r2SCAN meta-GGA predicts that Cu4AlInS6 (Cm) (+1% uniaxial strain along [001]) has a longest center-to-vertex distance in the Cu coordination polyhedron of 2.351 angstrom and an average transverse strain of -0.337 %.
HSE06+D3(BJ) predicts that C10H6F2AuI4N2 (P-1) has a ΔH_f of -0.04 eV per atom.
PET-OMat-S (machine-learned potential) predicts that trigonal C2P2Ti3V (P3m1) has a cell volume per atom of 12.2 A^3/atom.
r2SCAN meta-GGA gives monoclinic La5P4Sb (C2/m) a density of states N(E) averaged over approximately E_F ± 0.2 eV of 0.096 states/eV per atom.
CHGNet 0.3.0 (machine-learned potential) gives L10 FeNi (P4/mmm) (under uniaxial strain of +0.75% in the [110] direction) a cell volume per atom of 11.2 A^3/atom. As measured, unstrained FeNi (P4/mmm) has a volume of 11.49 Å³/atom (diffraction).
r2SCAN meta-GGA predicts that Y3Ru2Al (P4/mmm) (on the lattice of Y3Ru2In) has a density of states N(E) averaged over approximately E_F ± 0.2 eV of 0.522 states/eV per atom, a G_Hill of 40.62 GPa, an E_VRH of 103.7 GPa, an elastic stiffness coefficient c11 of 159.4 GPa, an elastic stiffness coefficient c12 of 40.06 GPa and an elastic stiffness coefficient c13 of 52.43 GPa.
DFT (PBEsol) gives hexagonal AgGaTi (P63/mmc) (+1% (0001) biaxial strain) a density of states N(E) averaged over approximately E_F ± 0.2 eV of 0.876 states/eV per atom and a ⟨σ_∥⟩ (tension positive) of 2.626 GPa.
DFT (PBEsol) gives Mg3Zn4Se7 (R3m) a lowest q = 0 optical phonon frequency ν_opt (minus sign if imaginary) of 25.99 cm-1.
DFT-LDA predicts that tetragonal Au3Lu2Y (P4/mmm) has a density of states N(E) averaged over approximately E_F ± 0.2 eV of 0.505 states/eV per atom.
DFT-LDA gives tetragonal PbSnTe2 (P4/mmm) a cell volume per atom of 32.0 A^3/atom.
HSE06 hybrid DFT predicts that Ba2ZnSeO6 (Fm-3m) (+2.4% uniaxial strain along [001]) has a computed electronic band gap of 1.35 eV.
MACE-MPA-0 (machine-learned potential) predicts that tetragonal Al5CuTi4 (P4/mmm) has a bulk modulus K of 127 GPa.